First-principles data

* SbO(AsO4) (P2_12_12_1, orthorhombic), (010)-oriented surface, atoms: as cut: r²SCAN+rVV10 ionisation energy I at the semilocal level 8.57 eV, EA (semi-local DFT) 5.66 eV
* TlCuO (I-4m2, tetragonal): r²SCAN+rVV10 calculated band gap 0.77 eV
* La2CdSe4 (I-42d, tetragonal): r²SCAN+rVV10 net magnetic moment μ 0.00 Bohr magnetons per atom
* Rh3Ag/Os(0001), 0 °C: our DFT code (PBE) mean d-band energy -1.91 eV, lowest energy of exchange with the subsurface layer 1.07 eV, adsorption energy of CO -1.75 eV, wavenumber of the C–O stretching vibration of CO adsorbed atop 2009 cm^-1
* barium manganite (P4mm, tetragonal): r²SCAN+U highest magnetic moment on any atom 2.58 μB, μ_0M_s 0.56 T, magnitude of the spin polarization at the Fermi level 47 %, ferromagnetic stabilization energy relative to the lowest competing magnetic order 4 meV per magnetic atom [expt.: BaMnO3 (P63/mmc): ordered moment 1.31 μB (for Mn, 1.7 K, neutron powder diffraction)]
* H-terminated diamond (111) under −1% strain: our DFT code (r²SCAN) electron affinity energy -1.14 eV
* LiPbBr3 (R3c): G₀W₀@r²SCAN calculated direct–fundamental quasiparticle gap difference (G₀W₀, electron–hole interaction neglected) 0.11 eV
* cesium silver antimony chloride (R-3m, rhombohedral): HSE06 calculated direct gap Eg^dir 3.15 eV
* TaReO6 (11-20) (R3, rhombohedral): r²SCAN+rVV10 specific surface energy 1.15 J/m^2
* vacant four-coordinate lattice site next to Sc in HfO2 at a chemical potential offset Δμ(O) = −1 eV: our DFT code (r²SCAN, Freysoldt) first-electron trap depth 1.84 eV, E_rel (first electron) 1.09 eV, correlation energy U of the defect center 0.494 eV
* TcPt3B (P-3m1): r2SCAN net magnetic moment μ 0.00 Bohr magnetons per atom
* DyCuS2 (Pnma): HSE06 (remark: 4f levels left out) calculated band gap 2.58 eV
* AlGaN2 (2H polytype, 20 µm layer, dopant conc. 4E+15 cm⁻³): VASP (mBJ) breakdown voltage 7990 V, peak breakdown field 4.82 MV/cm, common logarithm of the tunnelling current at the onset of breakdown -8.96 A/cm², field at which an electron creates 10⁴ electron–hole pairs per centimetre travelled 5.65 MV/cm, v_drift of electrons at breakdown 0.753 10⁷ cm/s
* marcasite ruthenium diphosphide (101): PET-MAD, on structures that it relaxed and DFT didn't (remark: on (101), nearest to P and Ru) co-adsorption energy of neighbouring CH4 fragments from a machine-learning interatomic potential at its own optimised geometries 0.68 eV
* zinc oxide (P6_3mc, hexagonal): r2SCAN mean atomic volume 11.8 Å³ per atom
* Cs2CaMgCl6 (P4/mmm, tetragonal): r²SCAN+rVV10 net magnetic moment μ 0.00 Bohr magnetons per atom
* BaLa4Sb2 (P4/mmm, tetragonal): PBE crystallographic density Dx 5.99 g/cm^3, ΔE vs. competing phases 63 meV per atom, E_coh 4.17 eV/atom, density of states at the Fermi energy 1.51 per eV per atom
* ZrO2: monoclinic ZrO2 with 2 Al and 1 Cl added, and 2 Zr removed, in charge state −1, structure ad2f40: our DFT code (PBEsol) E_rel (start = 0) -0.84 eV
* KCu2NbS4 (Ama2, orthorhombic): r2SCAN E_form -1.00 eV/atom
* tantalum disilicide (I4/mmm, tetragonal): r2SCAN E_form -0.38 eV/atom [expt.: TaSi2 (P6222): formation enthalpy -27.9 kcal/mol (298 K)]
* LaSbSe (I4/mmm), (110) surface: r²SCAN+rVV10 specific surface energy 0.73 J/m^2
* SnS, doped with 10^18.41 cm⁻³ Na, grown at 300 °C with anion share 1: HSE (33% exact exchange) defect energies in mass action log10 of the hole concentration in cm⁻³ 18.45, supersaturation Δμ -0.136 eV
* InP: InP with 2 C and 2 O added, and 1 In and 1 P removed, in charge state −2, structure ef2d87: r2SCAN E_rel (start = 0) -3.77 eV
* Ac2ZnTiO6 (Fm-3m, cubic): HSE06 calculated band gap 4.66 eV
* Ba3Ta2O8 (R-3m, rhombohedral): r2SCAN mean atomic volume 17.5 Å³ per atom
* SrAuSn3 (I4mm): PBE calculated band gap 0.00 eV
* CaB2C2 (I4/mcm), interstitial H: r²SCAN, against HSE06's band edges acceptor level of interstitial hydrogen above the valence-band maximum 1.00 eV
* NbReO6 (C2, monoclinic): HSE06 calculated direct gap Eg^dir 2.72 eV
* Si: silicon with 1 As and 1 B added, and 1 Si removed, in charge state −1, structure 9a3446: our DFT code (PBEsol) E_rel (start = 0) -0.76 eV
* Tb2Rh3Sn5 (Ibam, orthorhombic): PBEsol crystallographic density Dx 9.58 g/cm^3, density of states at the Fermi energy 0.55 per eV per atom
* RbAl(HPO3)2 (P-3m1, trigonal): DD-r²SCANH with spin-orbit coupling offset of the lowest direct gap above the band gap computed with DD-r²SCANH 0.00 eV
* Nd3CuAl5 (P-3m1, trigonal): r2SCAN mean atomic volume 20.8 Å³ per atom